Relaxed structures from a DFT study of interstitial B in CeO2 (Fm-3m)

They can include metastable forms and reference structures, such as a clean host or a free molecule. Learned potentials proposed many of the starting structures, and made any amorphous part.

A periodic cell (BCe20O40, net moment 1 μB), relaxed in HSE06 with forces of up to 0.27 eV/Å left:
61
Lattice="-2.7188 5.4377 8.1565 8.1565 5.4377 2.7188 -8.1565 5.4377 -2.7188" pbc="T T T"
O -4.205 6.812 -1.35
O -4.058 4.097 -1.341
Ce -2.732 2.785 -0.078
Ce 0.001 5.417 0.03
Ce -2.766 8.114 -0.004
Ce -5.437 5.407 0.052
B 0.014 1.946 0.768
O -1.161 1.476 1.237
O 1.185 1.481 1.251
O -4.122 4.081 1.309
O -4.061 6.788 1.348
O -1.348 6.831 1.338
O -1.431 4.178 1.371
O 1.432 4.192 1.402
O -6.747 6.819 1.396
O 1.35 6.834 1.361
O 4.062 6.828 1.36
O -4.088 9.496 1.355
O -1.424 9.5 1.359
O 1.416 9.516 1.385
Ce -2.71 5.471 2.708
Ce 2.756 5.482 2.708
Ce 0.003 8.174 2.71
Ce -2.744 10.804 2.745
Ce -5.415 8.162 2.752
Ce 0.004 2.951 3.016
O -4.063 6.798 4.039
O -1.324 6.867 4.047
O -9.432 9.345 4.017
O 4.214 6.796 4.07
O 1.422 6.87 4.072
O -6.757 9.544 4.146
O -4.053 9.504 4.063
O -1.364 9.545 4.074
O 1.347 9.556 4.086
O -4.093 12.195 4.063
O -1.413 12.236 4.082
O -1.437 4.219 4.179
O 1.427 4.218 4.222
Ce 2.75 8.171 5.417
Ce -5.454 10.872 5.445
Ce -0.019 10.885 5.427
Ce -2.757 13.502 5.396
Ce 0.036 5.522 5.485
Ce -2.702 8.124 5.463
O -4.137 6.738 6.683
O -1.295 6.757 6.717
O 4.055 9.494 6.722
O 1.389 6.856 6.811
O -4.081 9.485 6.77
O -1.334 9.49 6.785
O 1.356 9.55 6.777
O -4.135 12.161 6.795
O -1.391 12.153 6.796
O 1.353 12.251 6.806
Ce -2.723 15.996 7.951
Ce 0.041 8.253 8.109
Ce 2.722 10.88 8.116
Ce 0.008 13.566 8.156
O 4.025 9.353 9.388
O 1.378 9.542 9.494

A periodic cell (BCe20O40, charge +2, net moment 1 μB), relaxed in HSE06:
61
Lattice="-2.7188 5.4377 8.1565 8.1565 5.4377 2.7188 -8.1565 5.4377 -2.7188" pbc="T T T"
B -5.975 6.054 -1.727
O -6.415 4.764 -1.615
O -3.978 3.93 -1.194
Ce -2.705 2.684 0.014
Ce -0.074 5.484 0.012
Ce -2.662 8.233 0.09
Ce -5.279 5.245 0.497
O 1.237 1.584 1.098
O -1.39 4.138 1.312
O 1.401 4.347 1.286
O -3.995 6.773 1.334
O -1.23 9.485 1.329
O -6.714 6.683 1.41
O -1.331 6.805 1.422
O 1.376 7.144 1.409
O -3.992 9.519 1.359
O -4.018 3.986 1.571
Ce -0.017 2.783 2.74
Ce 2.723 5.46 2.744
Ce -5.445 8.177 2.731
Ce -2.713 10.891 2.728
Ce -2.643 5.426 2.813
Ce -0.065 8.092 2.815
O 6.697 6.73 4.012
O -4.104 6.767 4.042
O -1.393 4.149 4.14
O 1.309 6.719 4.113
O -1.377 6.829 4.09
O 4.013 6.769 4.112
O 1.369 9.405 4.057
O -9.593 9.468 4.077
O -4.124 9.488 4.071
O -1.393 9.537 4.058
O -4.074 12.163 4.121
O -1.393 12.237 4.123
O 1.445 4.062 4.159
O -6.825 9.563 4.166
Ce -2.745 8.179 5.411
Ce -5.427 10.793 5.449
Ce -0.075 10.954 5.413
Ce -0.016 5.441 5.484
Ce 2.718 8.023 5.537
Ce -2.744 13.604 5.459
O -7.396 11.883 6.57
O -4.116 6.831 6.728
O -1.368 6.792 6.715
O -1.381 9.558 6.735
O 1.331 9.621 6.739
O 1.387 6.87 6.816
O -4.037 9.549 6.759
O -1.439 12.226 6.831
O -4.312 12.259 6.845
O 1.309 12.315 6.799
O 4.052 9.462 6.89
Ce -0.016 8.426 8.011
Ce 2.685 10.882 8.109
Ce 0.031 13.585 8.152
O 1.364 9.352 9.485
O 4.015 9.56 9.529
O 1.34 12.105 9.502
Ce 5.257 10.91 10.71

A periodic cell (BCe20O40, charge +3), relaxed in DD-RSH-CAM:
61
Lattice="-2.7188 5.4377 8.1565 8.1565 5.4377 2.7188 -8.1565 5.4377 -2.7188" pbc="T T T"
O -6.813 6.744 -1.393
Ce -0.035 0.038 -0.012
Ce -2.677 2.686 0.026
Ce -5.472 5.426 -0.048
Ce 0.05 5.379 0.024
Ce -2.726 8.181 -0.033
O 1.362 3.992 1.291
O -4.078 4.089 1.256
O -4.105 6.786 1.344
O -6.797 6.888 1.342
O -1.372 6.865 1.279
O -1.318 9.595 1.309
O 1.377 6.71 1.375
O 4.149 6.769 1.408
O -4.003 9.463 1.368
O 1.388 9.458 1.398
O -1.342 4.115 1.594
Ce -2.778 5.553 2.588
Ce -0.037 8.263 2.626
Ce 0.074 2.671 2.691
Ce 2.801 5.374 2.72
Ce -5.429 8.127 2.661
Ce -2.719 10.889 2.709
B -8.689 9.117 3.294
O -7.399 9.22 3.716
O 1.494 4.24 3.97
O -1.322 6.742 3.963
O -4.051 6.825 4.03
O 6.832 6.835 4.032
O 1.444 7.017 4.011
O -1.458 9.446 4.037
O -1.4 12.148 4.022
O 4.133 6.793 4.103
O -4.326 9.514 4.128
O 1.327 9.638 4.069
O -4.097 12.235 4.084
O -0.934 3.748 4.718
Ce 0.191 5.902 5.238
Ce -2.752 8.155 5.44
Ce 2.821 8.256 5.399
Ce -0.01 10.858 5.442
Ce -2.89 13.424 5.428
Ce -5.421 10.884 5.527
O -1.314 6.794 6.708
O -6.772 9.478 6.66
O 4.246 9.517 6.714
O 1.427 6.733 6.767
O -4.035 6.753 6.775
O -1.314 9.486 6.761
O 1.45 9.451 6.784
O -4.113 12.146 6.766
O 1.397 12.146 6.844
O -6.807 12.231 6.787
O -1.365 12.152 6.797
O -4.033 9.465 6.9
O -1.487 14.73 6.948
Ce 0.018 8.159 8.142
Ce 2.755 10.851 8.114
Ce 0.019 13.387 8.359
O 4.029 9.444 9.458
O 1.346 9.513 9.497

A periodic cell (BCe20O40, charge +2, net moment 1 μB), relaxed in DD-RSH-CAM:
61
Lattice="-2.7188 5.4377 8.1565 8.1565 5.4377 2.7188 -8.1565 5.4377 -2.7188" pbc="T T T"
B -5.989 6.072 -1.728
O -6.433 4.794 -1.603
O -3.986 3.916 -1.216
Ce -2.704 2.685 0.014
Ce -0.075 5.47 0.004
Ce -2.652 8.238 0.1
Ce -5.283 5.247 0.495
O 1.235 1.607 1.058
O -1.401 4.1 1.304
O 1.413 4.376 1.274
O -4.005 6.798 1.337
O -1.231 9.446 1.318
O -6.715 6.662 1.424
O -1.322 6.764 1.415
O 1.389 7.178 1.424
O -3.996 9.551 1.366
O -4.013 4.013 1.561
Ce -0.017 2.779 2.737
Ce -5.453 8.183 2.733
Ce -2.716 10.895 2.732
Ce -2.642 5.424 2.811
Ce 2.727 5.465 2.753
Ce -0.061 8.082 2.818
O 6.698 6.684 4.015
O -4.095 6.738 4.055
O 1.311 6.695 4.116
O 4.023 6.811 4.105
O -1.375 6.854 4.072
O -9.592 9.426 4.095
O 1.374 9.388 4.058
O -4.133 9.46 4.086
O -1.395 9.561 4.056
O -4.082 12.133 4.105
O -1.407 12.256 4.144
O 1.448 4.041 4.162
O -1.397 4.178 4.157
O -6.832 9.594 4.154
Ce -2.738 8.177 5.415
Ce -5.426 10.79 5.442
Ce -0.085 10.956 5.417
Ce -0.017 5.442 5.493
Ce 2.725 8.026 5.533
Ce -2.744 13.601 5.457
O -7.414 11.878 6.573
O -1.384 6.751 6.694
O -4.114 6.858 6.74
O -1.369 9.52 6.73
O 1.338 9.654 6.746
O 1.382 6.904 6.823
O -4.029 9.573 6.762
O -1.434 12.19 6.833
O -4.311 12.279 6.834
O 1.31 12.346 6.807
O 4.051 9.431 6.88
Ce 0.009 8.433 8.015
Ce 2.69 10.889 8.11
Ce 0.031 13.588 8.154
O 1.37 9.333 9.494
O 4.013 9.58 9.518
O 1.344 12.084 9.509
Ce 5.251 10.904 10.703

A periodic cell (BCe20O40, charge +2, net moment 1 μB), relaxed in DD-RSH-CAM:
61
Lattice="-2.7188 5.4377 8.1565 8.1565 5.4377 2.7188 -8.1565 5.4377 -2.7188" pbc="T T T"
O -6.8 6.736 -1.368
O -4.092 6.792 -1.32
Ce -2.68 2.688 0.027
Ce -5.472 5.412 -0.043
Ce 0.047 5.378 0.017
Ce -2.718 8.18 -0.026
O 1.358 3.999 1.275
O -4.091 4.079 1.252
O -1.361 6.851 1.254
O -1.311 9.585 1.321
O 1.369 6.7 1.358
O -6.789 6.849 1.356
O -4.093 6.78 1.358
O 4.128 6.775 1.417
O -3.987 9.464 1.372
O 1.386 9.452 1.39
O -1.343 4.111 1.605
Ce -2.769 5.56 2.602
Ce -0.029 8.245 2.645
Ce 0.094 2.667 2.691
Ce 2.797 5.385 2.733
Ce -5.427 8.115 2.654
Ce -2.705 10.88 2.711
B -8.655 9.089 3.26
O -7.367 9.141 3.697
O 1.538 4.137 3.923
O -1.425 6.816 3.922
O -4.095 6.812 4.039
O 6.848 6.833 4.017
O 1.515 7.017 3.961
O -1.389 12.129 4.003
O 4.165 6.786 4.105
O -4.327 9.51 4.13
O -1.453 9.463 4.051
O 1.312 9.619 4.068
O -4.076 12.226 4.073
O -0.913 3.661 4.687
Ce 0.148 5.87 5.267
Ce -2.764 8.155 5.434
Ce 2.8 8.228 5.392
Ce -0.015 10.854 5.44
Ce -2.884 13.427 5.421
Ce -5.44 10.909 5.517
O -6.777 9.482 6.648
O 4.249 9.513 6.72
O -4.121 12.151 6.749
O -4.074 6.751 6.769
O -1.4 6.853 6.786
O -1.313 9.511 6.754
O 1.443 9.464 6.77
O -1.38 12.181 6.787
O 1.464 6.798 6.873
O -4.035 9.466 6.912
O 1.376 12.12 6.866
O -1.449 14.783 6.907
Ce -2.752 5.488 8.139
Ce 0.024 8.161 8.144
Ce 2.746 10.85 8.111
Ce 0.011 13.392 8.353
O 4.043 9.443 9.47
O 1.354 9.512 9.496

A periodic cell (BCe20O40, charge +1), relaxed in DD-RSH-CAM with forces of up to 0.13 eV/Å left:
61
Lattice="-2.7188 5.4377 8.1565 8.1565 5.4377 2.7188 -8.1565 5.4377 -2.7188" pbc="T T T"
B -5.922 5.956 -1.877
O -6.432 4.648 -1.516
O -6.824 6.959 -1.365
Ce -2.709 2.683 0.022
Ce -0.042 5.476 0.013
Ce -2.653 8.257 0.086
Ce -5.373 5.355 0.4
O -1.254 9.449 1.349
O 4.084 3.84 1.362
O -1.354 4.025 1.381
O 1.341 4.288 1.354
O 4.023 6.59 1.364
O -1.343 6.733 1.383
O -4.037 6.879 1.37
O 1.352 7.112 1.387
O -4.03 9.605 1.373
O -4.037 4.1 1.492
O -6.788 6.711 1.452
Ce -0.038 2.783 2.747
Ce 2.71 5.432 2.745
Ce -5.457 8.18 2.745
Ce -2.699 10.918 2.72
Ce -2.677 5.449 2.789
Ce -0.056 8.1 2.804
O -1.374 6.881 4.018
O -9.561 9.463 4.042
O 1.368 3.974 4.089
O -1.366 4.167 4.087
O -4.111 6.729 4.072
O 1.333 6.675 4.093
O 6.772 6.742 4.09
O 4.058 6.856 4.1
O 1.347 9.387 4.096
O -4.136 9.475 4.08
O -6.805 9.588 4.094
O -1.396 9.614 4.076
O -4.065 12.148 4.097
O -1.357 12.34 4.089
Ce -2.769 8.209 5.417
Ce -5.432 10.809 5.443
Ce -0.024 5.456 5.53
Ce 2.726 8.079 5.494
Ce -0.073 10.925 5.464
Ce -2.754 13.614 5.452
O -1.501 6.881 6.583
O -7.297 11.779 6.604
O -4.162 6.881 6.78
O 1.374 6.897 6.77
O -6.669 9.264 6.835
O -1.368 9.55 6.777
O -4.038 9.624 6.799
O 1.336 9.627 6.782
O -1.441 12.204 6.807
O -4.281 12.324 6.811
O 1.316 12.335 6.831
O 4.062 9.428 6.856
Ce -2.769 5.524 8.002
Ce -0.035 8.266 8.025
Ce 2.684 10.864 8.148
Ce 0.044 13.598 8.163
O 4.055 9.612 9.525

A periodic cell (BCe20O40, charge +1), relaxed in DD-RSH-CAM with forces of up to 0.12 eV/Å left:
61
Lattice="-2.7188 5.4377 8.1565 8.1565 5.4377 2.7188 -8.1565 5.4377 -2.7188" pbc="T T T"
B -5.948 6.04 -1.705
O -6.36 4.745 -1.621
O -3.951 3.884 -1.275
Ce -2.714 2.679 0.002
Ce -0.068 5.483 0.002
Ce -2.685 8.26 0.07
Ce -5.329 5.28 0.505
O 1.285 1.555 1.292
O 4.017 6.65 1.342
O -4.034 6.821 1.324
O -1.36 4.027 1.385
O 1.294 4.361 1.383
O -6.747 6.68 1.423
O -1.346 6.724 1.411
O 1.338 7.19 1.383
O -1.344 9.411 1.373
O -4.072 9.571 1.429
O -4.014 4.046 1.515
O 4.101 3.982 1.467
Ce 2.722 5.449 2.746
Ce -5.454 8.184 2.744
Ce -2.71 10.897 2.734
Ce -0.067 2.807 2.75
Ce -2.665 5.435 2.804
Ce -0.093 8.066 2.811
O -4.116 6.721 4.025
O -9.502 9.4 3.996
O 1.371 9.371 4.025
O 1.355 3.957 4.095
O -1.349 4.156 4.067
O 1.299 6.674 4.082
O 4.022 6.82 4.092
O 6.701 6.787 4.146
O -1.399 6.856 4.069
O -4.116 9.452 4.128
O -6.789 9.58 4.109
O -1.38 9.594 4.057
O -4.016 12.137 4.111
O -1.317 12.334 4.105
Ce -2.736 8.195 5.447
Ce -5.419 10.79 5.444
Ce -0.083 10.943 5.442
Ce -0.005 5.444 5.497
Ce 2.738 8.031 5.528
Ce -2.744 13.615 5.464
O -7.361 11.828 6.552
O -1.339 6.786 6.671
O -4.179 6.917 6.699
O -1.436 9.595 6.69
O 1.42 9.692 6.686
O 1.474 6.828 6.758
O 4.107 9.431 6.831
O -4.045 9.59 6.828
O -1.442 12.197 6.822
O -4.31 12.27 6.836
O 1.306 12.354 6.806
Ce -0.004 8.403 8.032
Ce 2.698 10.883 8.116
Ce 0.042 13.602 8.144
O 3.994 9.508 9.441
Ce 5.271 10.909 10.744

A periodic cell (BCe20O40, charge -1), relaxed in DD-RSH-CAM with forces of up to 0.14 eV/Å left:
61
Lattice="-2.7188 5.4377 8.1565 8.1565 5.4377 2.7188 -8.1565 5.4377 -2.7188" pbc="T T T"
O -4.189 6.796 -1.356
O -6.967 6.876 -1.434
Ce -2.67 2.764 -0.04
Ce 0.002 5.344 0.049
Ce -5.451 5.418 0.018
Ce -2.74 8.124 -0.01
B 0.006 2.04 0.685
O -4.146 4.094 1.317
O -4.064 6.81 1.345
O -1.354 6.84 1.329
O -1.48 4.224 1.416
O 1.475 4.244 1.429
O -6.77 6.803 1.387
O 4.048 6.811 1.377
O 1.346 6.853 1.364
O -4.073 9.521 1.357
O -1.38 9.505 1.356
O 1.387 9.523 1.367
Ce -2.724 5.491 2.722
Ce 2.771 5.48 2.718
Ce -5.41 8.166 2.746
Ce -0.014 8.159 2.703
Ce -2.713 10.833 2.746
Ce 0.003 2.874 2.881
O -4.08 6.822 4.037
O -1.335 6.824 4.028
O 6.984 6.871 4.008
O -1.37 4.127 4.142
O 1.394 4.125 4.145
O 1.426 6.823 4.082
O 4.208 6.818 4.091
O -9.491 9.421 4.067
O -6.779 9.524 4.101
O -4.07 9.538 4.06
O -1.362 9.537 4.077
O 1.337 9.53 4.072
O -4.069 12.231 4.075
O -1.373 12.233 4.094
Ce 0.046 5.469 5.448
Ce 2.747 8.171 5.425
Ce -5.46 10.885 5.429
Ce -0.009 10.88 5.421
Ce -2.732 13.524 5.435
Ce -2.711 8.113 5.55
O -4.178 6.714 6.644
O -1.256 6.727 6.656
O 1.396 6.827 6.81
O -6.775 9.516 6.8
O -4.102 9.522 6.76
O -1.321 9.521 6.771
O 1.344 9.515 6.767
O 4.063 9.518 6.761
O -4.14 12.197 6.787
O -1.391 12.188 6.803
O 1.348 12.238 6.815
Ce -2.717 16.144 8.017
Ce -0.034 8.208 8.127
Ce 2.699 10.859 8.119
Ce -0.007 13.568 8.173
O 4.087 9.421 9.462
O 1.4 9.511 9.485

A periodic cell (BCe20O40, charge -1), relaxed in DD-RSH-CAM with forces of up to 0.17 eV/Å left:
61
Lattice="-2.7188 5.4377 8.1565 8.1565 5.4377 2.7188 -8.1565 5.4377 -2.7188" pbc="T T T"
O -4.043 4.078 -1.344
O -4.223 6.794 -1.343
Ce -2.657 2.778 -0.074
Ce -0.003 5.365 0.039
Ce -2.761 8.107 -0.007
Ce -5.414 5.375 0.058
B -0.001 2.113 0.603
O -1.127 1.534 1.185
O 1.139 1.556 1.18
O -4.141 4.079 1.314
O -1.34 6.844 1.337
O -4.084 9.494 1.347
O -1.473 4.229 1.381
O 1.46 4.25 1.406
O -6.726 6.781 1.39
O -4.046 6.79 1.353
O 4.054 6.808 1.376
O 1.351 6.857 1.365
O -1.428 9.503 1.388
O 1.432 9.529 1.411
Ce -2.707 5.486 2.73
Ce 2.768 5.484 2.715
Ce -0.006 8.152 2.723
Ce -5.402 8.161 2.757
Ce -2.75 10.789 2.767
Ce 0.005 2.888 3.011
O -4.069 6.812 4.037
O -1.321 6.838 4.03
O -9.423 9.344 4.037
O -4.059 9.527 4.043
O 1.431 6.842 4.08
O 4.235 6.792 4.101
O -6.755 9.529 4.138
O -1.359 9.523 4.087
O 1.343 9.524 4.098
O -4.097 12.217 4.086
O -1.417 12.203 4.092
O -1.442 4.19 4.193
O 1.437 4.185 4.222
Ce 2.749 8.164 5.428
Ce -5.472 10.884 5.443
Ce -0.013 10.865 5.427
Ce -2.754 13.504 5.432
Ce 0.042 5.488 5.473
Ce -2.705 8.115 5.548
O -4.174 6.736 6.641
O -1.27 6.75 6.663
O -4.107 9.54 6.715
O -1.303 9.535 6.745
O 4.046 9.507 6.734
O 1.385 6.839 6.811
O 1.353 9.528 6.775
O -4.153 12.178 6.803
O -1.4 12.161 6.802
O 1.35 12.241 6.812
Ce -2.718 16.009 8.01
Ce -0.026 8.245 8.111
Ce 2.708 10.861 8.117
Ce 0.009 13.556 8.168
O 4.029 9.359 9.401
O 1.38 9.521 9.489

A periodic cell (BCe20O40, net moment 1 μB), relaxed in DD-RSH-CAM with forces of up to 0.14 eV/Å left:
61
Lattice="-2.7188 5.4377 8.1565 8.1565 5.4377 2.7188 -8.1565 5.4377 -2.7188" pbc="T T T"
O -4.047 4.092 -1.347
O -4.202 6.806 -1.349
Ce -2.737 2.791 -0.087
Ce -0.003 5.42 0.036
Ce -2.768 8.111 -0.001
Ce -5.431 5.391 0.061
B 0.021 1.982 0.735
O -1.143 1.514 1.198
O 1.18 1.52 1.216
O -4.136 4.082 1.302
O -4.055 6.788 1.348
O -1.346 6.837 1.336
O -4.089 9.494 1.348
O -1.444 4.197 1.357
O 1.435 4.217 1.39
O -6.738 6.794 1.4
O 1.35 6.844 1.359
O 4.059 6.821 1.37
O -1.43 9.5 1.383
O 1.425 9.518 1.404
Ce -2.707 5.475 2.712
Ce 2.753 5.479 2.709
Ce 0.002 8.161 2.721
Ce -5.411 8.164 2.75
Ce -2.753 10.791 2.758
Ce 0.001 2.93 3.038
O -4.068 6.808 4.037
O -1.326 6.852 4.037
O -9.418 9.341 4.017
O 4.223 6.801 4.087
O 1.422 6.855 4.074
O -6.751 9.538 4.144
O -4.048 9.518 4.053
O -1.357 9.531 4.092
O 1.343 9.537 4.094
O -4.101 12.206 4.075
O -1.421 12.211 4.087
O -1.452 4.216 4.185
O 1.434 4.211 4.226
Ce 2.747 8.167 5.421
Ce -5.457 10.875 5.444
Ce -0.02 10.872 5.433
Ce -2.763 13.502 5.404
Ce 0.034 5.514 5.484
Ce -2.698 8.117 5.471
O -4.145 6.757 6.665
O -1.295 6.774 6.696
O 4.049 9.502 6.721
O 1.385 6.849 6.812
O -4.08 9.493 6.758
O -1.332 9.496 6.786
O 1.351 9.539 6.778
O -4.138 12.165 6.798
O -1.39 12.156 6.797
O 1.358 12.248 6.813
Ce -2.721 15.98 7.971
Ce 0.051 8.262 8.105
Ce 2.725 10.879 8.117
Ce 0.012 13.562 8.154
O 4.019 9.352 9.385
O 1.376 9.537 9.491

A periodic cell (BCe20O40, charge +1), relaxed in HSE06:
61
Lattice="-2.7188 5.4377 8.1565 8.1565 5.4377 2.7188 -8.1565 5.4377 -2.7188" pbc="T T T"
B -5.949 6.04 -1.705
O -6.369 4.739 -1.62
O -3.962 3.908 -1.229
Ce -2.712 2.675 0.005
Ce -0.062 5.485 0.003
Ce -2.688 8.252 0.069
Ce -5.307 5.258 0.495
O 1.269 1.557 1.262
O 4.011 6.679 1.336
O -4.021 6.789 1.328
O 4.101 3.999 1.438
O -1.353 4.065 1.388
O 1.302 4.339 1.384
O -6.746 6.704 1.398
O -1.349 6.76 1.41
O 1.339 7.156 1.385
O -1.33 9.447 1.374
O -4.064 9.528 1.411
O -4.014 4.003 1.539
Ce -0.056 2.803 2.743
Ce 2.715 5.452 2.739
Ce -5.446 8.173 2.74
Ce -2.712 10.891 2.73
Ce -2.661 5.432 2.805
Ce -0.089 8.08 2.8
O -4.112 6.753 4.02
O -9.515 9.44 4.008
O 1.366 9.388 4.027
O 1.355 3.987 4.106
O -1.346 4.129 4.072
O 1.3 6.696 4.097
O -1.393 6.83 4.072
O 4.018 6.772 4.098
O 6.7 6.815 4.121
O -4.105 9.476 4.106
O -6.79 9.559 4.134
O -1.379 9.564 4.059
O -4.022 12.161 4.119
O -1.321 12.307 4.09
Ce -2.739 8.186 5.444
Ce -0.071 10.944 5.431
Ce -0.012 5.444 5.488
Ce 2.732 8.028 5.527
Ce -5.417 10.793 5.454
Ce -2.739 13.612 5.46
O -7.358 11.848 6.566
O -1.351 6.817 6.68
O -4.181 6.88 6.696
O -1.432 9.628 6.703
O 1.406 9.664 6.684
O 1.462 6.821 6.778
O -4.051 9.565 6.815
O -4.304 12.249 6.841
O -1.438 12.235 6.82
O 1.309 12.332 6.795
O 4.102 9.46 6.852
Ce -0.014 8.404 8.025
Ce 2.692 10.879 8.123
Ce 0.034 13.598 8.144
O 3.997 9.492 9.464
Ce 5.271 10.908 10.732

A periodic cell (BCe20O40, charge -1), relaxed in HSE06 with forces of up to 0.13 eV/Å left:
61
Lattice="-2.7188 5.4377 8.1565 8.1565 5.4377 2.7188 -8.1565 5.4377 -2.7188" pbc="T T T"
O -4.059 4.09 -1.341
O -4.216 6.798 -1.343
Ce -2.683 2.778 -0.071
Ce -5.426 5.39 0.049
Ce -0.003 5.38 0.037
Ce -2.761 8.111 -0.006
B -0.005 2.084 0.628
O -1.139 1.522 1.197
O 1.144 1.544 1.19
O -4.13 4.079 1.316
O -1.35 6.842 1.342
O -1.452 4.211 1.398
O 1.451 4.23 1.421
O -6.737 6.8 1.383
O -4.058 6.787 1.351
O 1.35 6.848 1.366
O 4.059 6.815 1.362
O -4.084 9.491 1.352
O -1.423 9.507 1.37
O 1.413 9.527 1.401
Ce -2.711 5.478 2.727
Ce 2.766 5.486 2.718
Ce -0.005 8.159 2.72
Ce -5.407 8.166 2.757
Ce -2.742 10.797 2.755
Ce 0.006 2.906 2.995
O -4.071 6.798 4.04
O -1.317 6.843 4.04
O -9.433 9.346 4.039
O -4.059 9.515 4.049
O 4.223 6.786 4.094
O 1.429 6.855 4.077
O -6.761 9.531 4.143
O -1.358 9.533 4.078
O 1.342 9.537 4.091
O -4.091 12.204 4.076
O -1.408 12.219 4.083
O -1.434 4.189 4.192
O 1.43 4.193 4.22
Ce 2.751 8.169 5.423
Ce -5.466 10.875 5.44
Ce -0.012 10.878 5.426
Ce -2.75 13.506 5.423
Ce 0.039 5.493 5.474
Ce -2.706 8.115 5.522
O -4.163 6.72 6.66
O -1.276 6.737 6.686
O -4.103 9.526 6.732
O 4.058 9.491 6.736
O 1.392 6.847 6.811
O -1.307 9.522 6.755
O 1.359 9.539 6.777
O -4.151 12.171 6.801
O -1.393 12.158 6.801
O 1.351 12.248 6.801
Ce -2.72 16.021 7.996
Ce -0.002 8.241 8.117
Ce 2.714 10.862 8.115
Ce 0.009 13.561 8.166
O 4.033 9.356 9.405
O 1.382 9.527 9.497

A periodic cell (BCe20O40, charge +3), relaxed in HSE06 with forces of up to 0.22 eV/Å left:
61
Lattice="-2.7188 5.4377 8.1565 8.1565 5.4377 2.7188 -8.1565 5.4377 -2.7188" pbc="T T T"
B -5.979 6.058 -1.74
O -6.412 4.763 -1.647
O -3.96 3.911 -1.236
Ce -2.685 2.656 -0.014
Ce -0.039 5.469 -0.014
Ce -2.651 8.209 0.058
Ce -5.252 5.21 0.453
O 1.234 1.592 1.117
O 1.382 4.287 1.3
O -6.727 6.691 1.322
O -3.991 6.748 1.317
O -4.01 9.493 1.338
O -1.239 9.462 1.307
O -1.304 4.041 1.364
O -1.312 6.753 1.4
O 1.387 7.106 1.361
O -3.971 3.967 1.531
Ce -0.021 2.779 2.725
Ce 2.739 5.434 2.702
Ce -5.429 8.15 2.703
Ce -2.694 10.867 2.695
Ce -2.628 5.409 2.799
Ce -0.045 8.063 2.782
O -4.086 6.745 4.016
O 6.756 6.742 4.024
O 1.397 9.378 4.025
O -9.575 9.457 4.032
O -1.367 9.534 4.04
O -1.309 12.278 4.034
O 1.386 3.978 4.062
O -1.327 4.096 4.071
O 1.335 6.673 4.082
O 4.055 6.743 4.07
O -1.353 6.808 4.077
O -6.803 9.541 4.112
O -4.099 9.462 4.06
O -4.025 12.142 4.092
Ce -2.729 8.164 5.396
Ce -5.405 10.773 5.419
Ce -0.04 10.939 5.376
Ce -2.721 13.58 5.432
Ce 0.005 5.417 5.466
Ce 2.752 7.993 5.505
O -7.395 11.876 6.539
O -4.099 6.809 6.715
O -1.338 6.78 6.716
O -1.354 9.548 6.719
O 1.363 9.598 6.702
O 1.326 12.291 6.745
O 1.422 6.845 6.782
O -4.015 9.535 6.771
O -4.29 12.236 6.821
O -1.424 12.202 6.776
O 4.096 9.448 6.861
Ce 0.009 8.404 7.983
Ce 2.702 10.863 8.082
Ce 0.05 13.568 8.111
O 1.373 9.348 9.46
O 4.032 9.536 9.502
O 1.347 12.092 9.461
Ce 5.273 10.887 10.687

A periodic cell (BCe20O40, charge +1, net moment 2 μB), relaxed in DD-RSH-CAM:
61
Lattice="-2.7188 5.4377 8.1565 8.1565 5.4377 2.7188 -8.1565 5.4377 -2.7188" pbc="T T T"
B -6.059 6.121 -1.69
O -6.49 4.841 -1.561
O -4.77 6.485 -1.527
O -4.077 3.869 -1.126
Ce -2.695 2.683 0.027
Ce -0.07 5.471 0.006
Ce -2.632 8.238 0.105
Ce -5.255 5.215 0.482
O 1.17 1.657 1.006
O -1.399 4.104 1.341
O 1.42 4.386 1.265
O -3.986 6.785 1.33
O -1.231 9.435 1.315
O -3.991 9.554 1.34
O -6.704 6.654 1.402
O -1.319 6.757 1.438
O 1.379 7.178 1.41
O -3.994 4.004 1.591
Ce -0.016 2.781 2.744
Ce 2.736 5.46 2.745
Ce -5.446 8.181 2.727
Ce -2.722 10.888 2.742
Ce -2.64 5.429 2.824
Ce -0.056 8.079 2.821
O 6.682 6.678 4.024
O -4.079 9.417 4.032
O -4.03 12.194 4.048
O 1.468 4.035 4.13
O -4.092 6.728 4.055
O 1.313 6.682 4.102
O 4.014 6.804 4.086
O -1.372 6.863 4.073
O -9.625 9.423 4.127
O 1.392 9.375 4.056
O -6.899 9.538 4.09
O -1.367 9.569 4.051
O -1.386 4.181 4.175
O -1.387 12.257 4.154
Ce -2.749 8.184 5.413
Ce -0.063 10.953 5.405
Ce -0.016 5.437 5.488
Ce 2.739 8.027 5.53
Ce -5.47 10.824 5.475
Ce -2.743 13.593 5.467
O -1.408 6.732 6.673
O -4.132 6.851 6.736
O -1.353 9.523 6.713
O 1.352 9.656 6.734
O 1.322 6.946 6.784
O -3.989 9.517 6.836
O -1.381 12.184 6.833
O 1.334 12.33 6.798
O 4.059 9.442 6.896
O -4.179 12.343 6.891
Ce 0.01 8.437 7.995
Ce 2.693 10.884 8.102
Ce 0.026 13.575 8.135
O 1.376 9.313 9.475
O 3.998 9.594 9.521
O 1.338 12.066 9.488
Ce 5.239 10.907 10.691
